Simulation summary

Formula	Symmetry	System	Functional	Result	observed
PbZnS2	I-42d	-	r2SCAN meta-GGA	a-axis length 6.720 Å; c lattice constant 8.377 Å; density 5.911 g/cm³; mean nearest-neighbour (NN) spacing 2.477 Å	-
BaPt2As	I-42d	-	r2SCAN meta-GGA	a-axis length 5.230 Å; c lattice constant 16.17 Å; density 9.047 g/cm³; mean nearest-neighbour (NN) spacing 2.679 Å	-
YHf2Al4	I4/mmm	+0.8% (001) biaxial strain	r2SCAN meta-GGA	a-axis length 7.045 Å; c lattice constant 5.718 Å; density 6.480 g/cm³; mean nearest-neighbour (NN) spacing 2.810 Å; min. Y–1NN distance 3.056 Å; largest Y–ligand distance in the first coordination shell 3.056 Å	-
Au9CuAg2	Cmmm	-	r2SCAN meta-GGA	a-axis length 4.018 Å; unit-cell parameter b 12.34 Å; c lattice constant 8.241 Å; density 16.68 g/cm³; mean nearest-neighbour (NN) spacing 2.835 Å	-
Ga2B2N3As	R3m	-	r2SCAN meta-GGA	a-axis length 3.121 Å; c lattice constant 30.51 Å; density 5.383 g/cm³; mean nearest-neighbour (NN) spacing 1.731 Å	-
GaAlPAs	Pmm2	-	DFT (PBEsol)	a-axis length 3.932 Å; unit-cell parameter b 3.935 Å; c lattice constant 5.560 Å; density 3.910 g/cm³; mean nearest-neighbour (NN) spacing 2.394 Å; min. Ga–1NN distance 2.380 Å	-
Zr3Te2Se	R32	-	DFT (PBEsol)	a-axis length 6.367 Å; c lattice constant 11.32 Å; density 7.616 g/cm³; mean nearest-neighbour (NN) spacing 2.822 Å	-
TiAlO3	Pnma	+1.5% (001) biaxial strain	r2SCAN meta-GGA	a-axis length 5.272 Å; unit-cell parameter b 7.207 Å; c lattice constant 4.811 Å; density 4.464 g/cm³; mean nearest-neighbour (NN) spacing 1.917 Å; min. Ti–1NN distance 2.035 Å	-
PS3F	Pc	+2.4% (100) biaxial strain	HSE06+D3	a-axis length 5.959 Å; unit-cell parameter b 6.676 Å; c lattice constant 7.269 Å; density 1.961 g/cm³; mean nearest-neighbour (NN) spacing 1.816 Å; min. S–1NN distance 1.888 Å	-
TiNbO4	I-4m2	-	r2SCAN meta-GGA	a-axis length 3.906 Å; c lattice constant 9.758 Å; density 4.569 g/cm³; mean nearest-neighbour (NN) spacing 1.997 Å	-
CuAuInAlTe4	I-4	+1.6% (110) biaxial strain	HSE06 hybrid DFT	a-axis length 6.233 Å; c lattice constant 12.71 Å; density 6.140 g/cm³; mean nearest-neighbour (NN) spacing 2.667 Å; min. Au–1NN distance 2.749 Å; largest Au–ligand distance in the first coordination shell 2.764 Å	-
ordered Hf0.5Ti2.5C2	P3m1	under 8 GPa pressure	r2SCAN meta-GGA	a-axis length 3.057 Å; c lattice constant 15.02 Å; density 6.365 g/cm³; mean nearest-neighbour (NN) spacing 2.095 Å; min. Ti–1NN distance 2.049 Å; largest Ti–ligand distance in the first coordination shell 2.189 Å	-
TaW5Mo	Fmm2	-3% (001) biaxial strain	r2SCAN meta-GGA	a-axis length 3.083 Å; unit-cell parameter b 4.376 Å; c lattice constant 32.31 Å; density 18.23 g/cm³; mean nearest-neighbour (NN) spacing 2.676 Å; min. Ta–1NN distance 2.676 Å	-
Ta8Co2AlGa	P422	-1% (001) biaxial strain	r2SCAN meta-GGA	a-axis length 6.176 Å; c lattice constant 5.038 Å; density 14.36 g/cm³; mean nearest-neighbour (NN) spacing 2.544 Å; min. Ga–1NN distance 2.519 Å; largest Ga–ligand distance in the first coordination shell 2.737 Å	-
ordered In0.5Al0.5Se	I-42d	under 2 GPa pressure	HSE06 hybrid DFT	a-axis length 7.199 Å; c lattice constant 8.059 Å; density 4.766 g/cm³; mean nearest-neighbour (NN) spacing 2.578 Å; min. Al–1NN distance 2.379 Å; largest Al–ligand distance in the first coordination shell 2.379 Å	-
CuAuAl2Se4	I-4	-	HSE06 hybrid DFT	a-axis length 5.756 Å; c lattice constant 11.12 Å; density 5.680 g/cm³; mean nearest-neighbour (NN) spacing 2.433 Å; min. Au–1NN distance 2.604 Å; largest Au–ligand distance in the first coordination shell 2.604 Å	-
ordered Hf0.5Ti2.5Si2	P4/m	-	r2SCAN meta-GGA	a-axis length 6.779 Å; c lattice constant 3.397 Å; density 5.639 g/cm³; mean nearest-neighbour (NN) spacing 2.527 Å	-
B6PBi3Sb2	P3m1	+2.4% uniaxial strain along [1-100]	r2SCAN meta-GGA	a-axis length 3.787 Å; c lattice constant 18.20 Å; density 7.203 g/cm³; mean nearest-neighbour (NN) spacing 2.235 Å; min. Sb–1NN distance 2.281 Å; largest Sb–ligand distance in the first coordination shell 2.312 Å	-
Ti4CoCu8Al3	P4/mmm	at 4 GPa	r2SCAN meta-GGA	a-axis length 2.861 Å; c lattice constant 25.45 Å; density 6.694 g/cm³; mean nearest-neighbour (NN) spacing 2.529 Å; min. Co–1NN distance 2.425 Å; largest Co–ligand distance in the first coordination shell 2.425 Å	-
Ni5Sn	R32	nonmagnetic calculation	DFT (PBEsol)	a-axis length 4.412 Å; c lattice constant 12.55 Å; density 9.703 g/cm³; mean nearest-neighbour (NN) spacing 2.506 Å	-
β-NaFeO2-type zinc germanium nitride	-	-	r2SCAN meta-GGA	a-axis length 5.453 Å; unit-cell parameter b 6.434 Å; c lattice constant 5.193 Å; density 6.052 g/cm³; mean nearest-neighbour (NN) spacing 1.900 Å; min. Ge–1NN distance 1.855 Å	a = 5.45 Å (powder, neutron diffraction, on the paper's own axes)
C8H5NiS5	P21	at 3 GPa	r2SCAN+D3(BJ)	a-axis length 5.530 Å; unit-cell parameter b 7.387 Å; c lattice constant 11.19 Å; density 2.337 g/cm³; mean nearest-neighbour (NN) spacing 1.354 Å; min. Ni–1NN distance 2.047 Å	C8H5NiS5 (P21): a = 5.918, b = 7.933, c = 11.732 Å (293 K, X-ray diffraction, on the paper's own axes)
U3Si	I4/mcm	-	r2SCAN meta-GGA	a-axis length 5.953 Å; c lattice constant 8.544 Å; density 16.28 g/cm³; mean nearest-neighbour (NN) spacing 2.860 Å; min. Si–1NN distance 2.977 Å; largest Si–ligand distance in the first coordination shell 3.010 Å	a = 6.029, c = 8.697 Å (U3Si type, body-centered tetragonal), density 15.58 g/cm³ (ε, body-centred tetragonal, theoretical density)
NbRu3O8	C2/m	-	r2SCAN meta-GGA	a-axis length 9.211 Å; unit-cell parameter b 6.120 Å; c lattice constant 4.618 Å; density 6.687 g/cm³; mean nearest-neighbour (NN) spacing 1.967 Å; ∠(a, c) of the conventional cell 90.94 °	-